Computed values

r2SCAN+rVV10 predicts that Th3P4-type U₃Sb₄ has a volume of 27.9 Å³/atom. In experiments on it, the volume is 26.87 Å³/atom (diffraction).

r2SCANh predicts that La₃SbO₇ in #63 has a volume of 14.9 Å³/atom.

r2SCAN gives FePd2Pt5 in I4/mmm a volume of 14.9 Å³/atom.

LDA predicts that SrMg5Ge2 in Immm has a volume of 22.2 Å³/atom.

r2SCAN gives Sc₂MgGe₂ in #127 a volume of 19.3 Å³/atom.

r2SCAN gives Zr₃Rh₇Si₄ in #12 a volume of 15.1 Å³/atom.

r2SCAN gives Y₂Rh₂Al in #71 a volume of 20.1 Å³/atom.

r2SCAN+rVV10 gives Sc₃Te in #63 a volume of 23.5 Å³/atom.

r2SCANh predicts that Tl₇AgTi₈W₈O₄₀F₈ in #8 has a volume of 15.0 Å³/atom.

r2SCAN+rVV10 predicts that AgZnGaSe3 in I-42d has a volume of 23.8 Å³/atom.

r2SCAN predicts that LaMg₄In₂ in #136 has a volume of 25.4 Å³/atom.

r2SCAN+rVV10 predicts that Ac₄AsTe₃ in #65 has a volume of 36.1 Å³/atom.

r2SCAN+rVV10 predicts that InSnSb in #156 has a volume of 28.8 Å³/atom.

r2SCAN gives Ca₆Sn₂O in #225 a volume of 26.4 Å³/atom.

r2SCAN predicts that BaZnOSe in P63mc has a volume of 23.0 Å³/atom.

r2SCAN predicts that Ti₄MnBi₂ in #140 has a volume of 20.0 Å³/atom.